Simulation summary

InN [F-43m], -3% equibiaxial strain in (001); GFN1-xTB (tight binding); atomic volume 16.9 Å3/atom; vs experimental value: unstrained InN (P63mc): volume 15.39 Å³/atom (diffraction)
TaAlCSi [R3m]; MS2; calculated VBM–CBM gap 0.00 eV
InGaPSb [Cm], -2.4% [001] uniaxial strain; r²SCAN; calculated E_g^dir 0.194 eV
Si3C [P-4m2], +3.6% biaxial strain parallel to (001), zero out-of-plane strain; DFT-LDA (remark: without LO-TO splitting); highest Γ-point phonon frequency 590 cm⁻¹
TiGeO4 [Pnc2]; LAK; calculated VBM–CBM gap 3.02 eV
In5PAs2Sb2 [R3m]; GGA-PBEsol; mass density 5.504 g cm⁻³; mean nearest-neighbour distance 2.649 Å; cell parameter a 4.396 Å; c lattice constant 53.99 Å; average of the 4 shortest interatomic distances from the In site 2.697 Å
Cd8Se3Te5 [Pm], Pm ordering, 54% unlike pairs; bond-order (force field); relative energy vs. the Pm ordering with 46% heteroatomic pairs -4.153 meV atom⁻¹
Mg2SnGeO6 [R3]; GGA-PBE; atomic volume 10.7 Å3/atom
Bi2TiAlO6 [P4/mmm]; revTPSS; density of states within about 0.2 eV of the Fermi energy 0.324 states/eV per atom
Ba2SrTi3O9 [Cm], +2.25% equibiaxial strain in (001); GGA-PBEsol; cell parameter a 5.749 Å; b-axis lattice constant 17.19 Å; c lattice constant 3.890 Å; mass density 5.613 g cm⁻³; mean nearest-neighbour distance 2.050 Å; shortest center-to-vertex distance in the Ba coordination polyhedron 2.749 Å
Mn2Sb2O5 [P-3m1], under 1.5 GPa pressure; rev-vdW-DF2; net magnetic moment μ 1.11 μ_B/atom
NaAuO [P4/mmm]; SevenNet-l3i5 (machine-learned potential); C44 16.12 GPa; VRH Poisson's ratio 0.284; v_L (polycrystal) 3.295 km s⁻¹; shear sound speed (polycrystalline) 1.808 km s⁻¹; Debye temperature from elastic wave velocities 238.0 K
Ag2CuSn [Pmm2]; DFT-LDA; atomic volume 16.5 Å3/atom
KNaBr3 [R-3c]; PBE+D4; atomic volume 32.3 Å3/atom
TaW [Cmmm], +1.2% equibiaxial strain in (001); GGA-PBEsol (remark: without LO-TO splitting); highest Γ-point phonon frequency 196 cm⁻¹
GaAlAsSb [R3m], +1% equibiaxial strain in (0001); PBE+D3(BJ); atomic volume 26.6 Å3/atom